Calculated properties

With LDA, we obtain for Cd$_3$Hg$_2$ZnS$_6$ in P3m1 a mean atomic volume of 23.4 A^3/atom. Calculations on BaPdPb$_3$ in I4mm with LDA yield a mean atomic volume of 28.2 A^3/atom. Experiment gives MgO (Fm-3m) a volume of 9.34 Å³/atom (diffraction). Calculations on MgO in Fm-3m with optPBE-vdW yield a mean atomic volume of 9.6 A^3/atom. With SevenNet-l3i5+D3(BJ) (machine-learned potential), we obtain for COSe in R3m a mean atomic volume of 26.5 A^3/atom. With GGA-PBEsol, we obtain for LaZnAl in P63mc a mean atomic volume of 23.0 A^3/atom. With vdW-DF2, we obtain for SrPdSe in I4$_1$md a mean atomic volume of 26.4 A^3/atom. Calculations on ScHfIn$_4$ in F-43m with r²SCAN yield a mean atomic volume of 22.5 A^3/atom. In experiments on YNiSb (F-43m), the volume is 20.96 Å³/atom (diffraction). With AM05+U, we obtain for half-Heusler YNiSb a mean atomic volume of 20.1 A^3/atom. Calculations on ZnInAlTe$_4$ in I-4 with PET-OMAD-S (machine-learned potential) yield a mean atomic volume of 31.5 A^3/atom. Calculations on CsK$_2$AsO$_4$ in I-42m with MACE-MPA-0 (machine-learned potential) yield a mean atomic volume of 21.4 A^3/atom. In experiments on unstrained In3S4 (Fd-3m), the volume is 22.02 Å³/atom (diffraction). With r²SCAN, we obtain for In$_3$S$_4$ in Cmmm (-1% strain applied along the [010] axis) a mean atomic volume of 22.6 A^3/atom. Calculations on Au$_4$In in Imma with GGA-PBEsol yield a mean atomic volume of 18.0 A^3/atom. Calculations on PbTi3O7 in P21/m (-2% uniaxial strain along [100]) with r²SCAN yield a mean atomic volume of 12.1 A^3/atom. Calculations on Rh$_3$Ni$_3$Ru$_2$Al$_8$ in P4/mmm (under biaxial strain of +0.5% in the (001) plane) with r2SCAN+SOC yield a mean atomic volume of 12.8 A^3/atom. Calculations on Fe$_2$Rh$_5$Ni in I4/mmm with MACE-MPA-0 (machine-learned potential) yield a mean atomic volume of 13.6 A^3/atom. In the lab, C10H8N6 (P21/c) shows a volume of 10.30 Å³/atom (288 K, diffraction). Calculations on C$_{10}$H$_8$N$_6$ in P2$_1$/c with r2SCAN+D4 yield a mean atomic volume of 9.7 A^3/atom. Calculations on TiTa$_4$Re$_5$ in P4/mmm with r²SCAN yield a mean atomic volume of 16.0 A^3/atom. With vdW-DF2, we obtain for Zr$_6$CN$_5$ in C2/m a mean atomic volume of 13.1 A^3/atom. When unstrained YSe (Fm-3m) is measured, the volume is 23.19 Å³/atom (diffraction). With LDA, we obtain for rock-salt YSe in Fm-3m (-1.6% strain applied along the [001] axis) a mean atomic volume of 22.2 A^3/atom. Calculations on CrPt$_5$ in Cmmm with GGA-PBEsol yield a mean atomic volume of 14.6 A^3/atom. Calculations on Sc5TiRu8In2 in P2/m with r²SCAN yield a mean atomic volume of 16.1 A^3/atom. With HSE06+D3, we obtain for Bi$_2$OS$_2$ in P4/nmm (under biaxial strain of -2.25% in the (001) plane) a mean atomic volume of 21.0 A^3/atom. Calculations on Sr$_2$Ca$_2$Sb$_2$Te in I4/mmm with rSCAN yield a mean atomic volume of 39.1 A^3/atom. Experimentally, NbO2 (I41/a) at ambient pressure has a volume of 11.69 Å³/atom (diffraction). Calculations on body-centered tetragonal NbO$_2$ in I4$_1$/a (at 1.5 gigapascals) with GGA-PBEsol yield a mean atomic volume of 11.5 A^3/atom.